DFT results

Within r2SCAN, Ce7Y2Pt2Pa2O24 in Cm is found to have a total magnetic moment per atom of 0.00 Bohr magnetons per atom.

β-CuNb<sub>2</sub>O<sub>6</sub> was studied in r2SCAN, where its calculated density equals 5.62 g/cm3, its energy relative to the most stable decomposition products equals 6 meV atom⁻¹ and its crystal binding energy relative to isolated atoms equals 6.17 eV atom⁻¹. Experimentally, CuNb2O6 (phase not stated) has a density of 5.6 g/cm³.

Within r2SCAN, Ag<sub>2</sub>CdGeS<sub>4</sub> in Pc is found to have a calculated E<sub>g</sub> of 1.34 eV. In experiments on Ag2CdGeS4 (orthorhombic), the band gap is 2.32 eV.

Within r2SCAN+U, Rb<sub>2</sub>CoTe<sub>3</sub>O<sub>12</sub> in Pmna is found to have an energy cost of O<sub>2</sub> loss of 0.93 eV per molecule and a mass of O<sub>2</sub> liberated in step 1 per unit mass of starting material of 2.0 %.

The (02-21) face of Ti<sub>4</sub>CoBe<sub>3</sub> in R-3m was studied in r2SCAN, where its γ<sub>surf</sub> equals 2.56 J m-2.

Hf<sub>6</sub>N in P-31m was studied in r2SCAN, where its average volume per atom equals 19.6 Å^3/atom.

MgPH in Ama2 was studied in HSE06, where its total magnetic moment per atom equals 0.00 Bohr magnetons per atom.

Within r2SCAN+rVV10, CaN<sub>4</sub> in I4<sub>1</sub>/amd is found to have a total magnetic moment per atom of 0.00 Bohr magnetons per atom.

Sn<sub>2</sub>GeO<sub>6</sub> in Pbcn was studied in HSE06, where its calculated smallest direct gap equals 3.36 eV and its calculated E<sub>g</sub> (with SOC) equals 3.35 eV.

Ba<sub>2</sub>Pd<sub>3</sub>Ge in R-3m was studied in r2SCAN, where its shear modulus μ equals 13 GPa and its modulus of elasticity in tension equals 36 GPa.

Within r2SCAN, a neutral Pd vacancy defect (VPd) in Sr<sub>5</sub>Y<sub>2</sub>Pd<sub>17</sub> in Cmm2 is found to have a total magnetic moment difference (cell with one vacancy minus perfect cell) of 0.00 μB.

The (112) surface of PtZn3 in I4/mmm was studied in r2SCAN, where its adsorption energy E<sub>ads</sub> of H at the r2SCAN level equals -0.26 eV.

Within r2SCAN, SiO2 in Im-3m is found to have a K<sub>0</sub> of 103 GPa. Experiment gives SiO2 (rutile type, P42/mnm) a bulk modulus of 306 GPa (single crystal, Brillouin scattering).

Lu2Mo3O12 in Pbcn was studied in r2SCAN, where its calculated smallest direct gap equals 4.42 eV.

B<sub>3</sub>Se<sub>2</sub>S in C2/m was studied in HSE06, where its calculated E<sub>g</sub> equals 3.40 eV.

BeB<sub>2</sub>O<sub>4</sub> in Cc was studied in HSE06, where its average volume per atom equals 7.1 Å^3/atom.

Sr8CoMn7Se8O48 in P312 was studied in r2SCAN+U, where its E<sub>f</sub> equals -1.79 eV atom⁻¹.

Within r2SCAN+rVV10, the (0001) face of LiMg<sub>3</sub>Ir<sub>2</sub>GaGe in P-3m1 is found to have a WF of 2.91 eV.

Within r2SCAN+rVV10, Al2Ge5O13 in P-1 is found to have a total magnetic moment per atom of 0.00 Bohr magnetons per atom.

Y<sub>11</sub>ThTa<sub>3</sub>TcO<sub>28</sub> in P1 was studied in r2SCAN, where its K<sub>0</sub> equals 149 GPa.

Within r2SCAN+U, Li3Mn4O8 in P43212 is found to have an average volume per atom of 9.6 Å^3/atom.

Within r2SCANh, SrAg<sub>7</sub>FeV<sub>7</sub>F<sub>48</sub> in Cm is found to have an E<sub>f</sub> of -2.62 eV atom⁻¹.

Lu<sub>15</sub>CuTi<sub>16</sub>O<sub>56</sub> in C2/m was studied in r2SCAN, where its average volume per atom equals 11.4 Å^3/atom.

Within HSE06, InHgMgCuS4 in I-4, no. 82 is found to have an E<sub>f</sub> of -0.77 eV atom⁻¹.